With PBEsol, we obtain for lead magnesium sulfide (Pb₃Mg₂S₅) in C2/m a formation energy of -0.9 eV per atom.
Calculations on C₁₀H₂₂MgN₄O₁₆P₄ in P1̄ (at 8 GPa) with rVV10 yield a calculated lowest direct bandgap of 4.188 eV.
With r²SCAN+rVV10, we obtain for PtCo₅ intermetallic in P6̄2m a mean density of states in a window of roughly ±0.2 eV centred on EF of 0.756 states/eV per atom, a near-EF spin polarization of -64.13 %, a maximum atom-resolved spin moment of 1.940 μB and an orbital contribution to the magnetic moment of the most magnetic element of 0.085 μB.
With TM, we obtain for L12 VRh₃ a mean atomic volume of 13 Å³/atom. In experiments on it, the volume is 13.66 Å³/atom (diffraction).
Calculations on scandium chromium carbide (ScCrC₂) in P4/nmm with PET-OMat-S (machine-learned potential) yield a bulk modulus K of 196 GPa.
Calculations on rubidium lithium bismuth chloride (RbLi₂BiCl₆) in R3̄ with PBEsol yield an electron effective mass of 0.95 m₀.
With PBEsol+DMFT, we obtain for HfRhIn₅ intermetallic in P4/mmm a largest persistent d-electron local moment in the paramagnet of 0.027 μB, a largest instantaneous d-shell magnetic moment of 1.109 μB and a QP mass enhancement of 1.018.
Calculations on Al₇PSb₆ in I4̄m2 with MACE-MPA-0 (machine-learned potential) yield a mean atomic volume of 28 Å³/atom.
With RPA@PBEsol, we obtain for alpha-Co in P6₃/mmc (remark: doubtful: it includes the strain energy of another functional's geometry) an energy per atom referenced to the Pm3̄n structure of -95.37 meV/atom.
Calculations on Ag₂HgSnSTe₃ in Cm (-1.6% biaxial strain in the (010) plane) with GW (G0W0@r²SCAN) (remark: doubtful) yield a calculated lowest direct bandgap of 0.336 eV.
With PBEsol, we obtain for RuCo₂NiAl₄ intermetallic in P4/mmm (remark: without LO-TO splitting) a highest Γ-point phonon frequency of 415 cm^-1.
Calculations on V5S8 in C2/m (+0.5% biaxial strain in the (100) plane) with HSE06 yield a maximum atom-resolved spin moment of 1.963 μB. Experimentally, unstrained V5S8 (C2/m) has an ordered moment of 1.5 μB (for V, neutron diffraction).
With r²SCAN, we obtain for hafnium niobium aluminum carbide (HfNb₂AlC₂) in P6₃/mmc a mean density of states in a window of roughly ±0.4 eV centred on EF of 0.283 states/eV per atom.
With r²SCAN+rVV10, we obtain for LaPtAlO6 in P312 (-3% biaxial strain in the (10-10) plane) a mean density of states in a window of roughly ±0.2 eV centred on EF of 0.854 states/eV per atom.
With HSE06, we obtain for Co₄Ga₃Al intermetallic in R3̄m (at 6 GPa) a mean atomic volume of 11 Å³/atom.
With r²SCAN, we obtain for Hf₃NbCN₃ in Amm2 (-1.5% biaxial strain in the (001) plane) (remark: doubtful) an E_strained − E_unstrained of 11.54 meV/atom.
With PBEsol, we obtain for hafnium niobium tungsten oxide (HfNb₂WO₁₀) in P4 (at 10 GPa) a median optical transition energy E_med of 6.596 eV.
With HSE06, we obtain for ScSbGa₂O₆ in R3 (on the lattice of ScSbIn2O6) a calculated energy band gap of 3.1 eV.
Calculations on Rb2O in Pnma with PET-OMAD-S (machine-learned potential) yield a mean atomic volume of 23 Å³/atom. Experimentally, Rb2O (Fm-3m) has a volume of 25.52 Å³/atom (diffraction).
Calculations on BaCaPb₄ intermetallic in Pnma with vdW-DF-cx yield a mean density of states in a window of roughly ±0.4 eV centred on EF of 0.513 states/eV per atom.
Calculations on In₃Ga₃PSb₅ in Pm with PET-MAD-S 1.6 (machine-learned potential) yield a bulk modulus K of 48 GPa.
Calculations on CoPt₂Cu₂ intermetallic in P3̄m1 (+2.4% uniaxial strain along [0001]) with AM05 yield a mean density of states in a window of roughly ±0.2 eV centred on EF of 0.805 states/eV per atom, a near-EF spin polarization of -54.97 % and a maximum atom-resolved spin moment of 1.830 μB.
Calculations on silver aluminum bismuth oxide (Ag₂AlBiO₄) in P2/m with PBEsol (remark: without LO-TO splitting) yield a highest Γ-point phonon frequency of 621 cm^-1.
Calculations on Ga₆Al₂Se₅S₃ in P3m1 (+1.5% biaxial strain in the (0001) plane) with HSE06+D3 yield an ε⊥ (normal to the (0001) plane) of -0.263 %.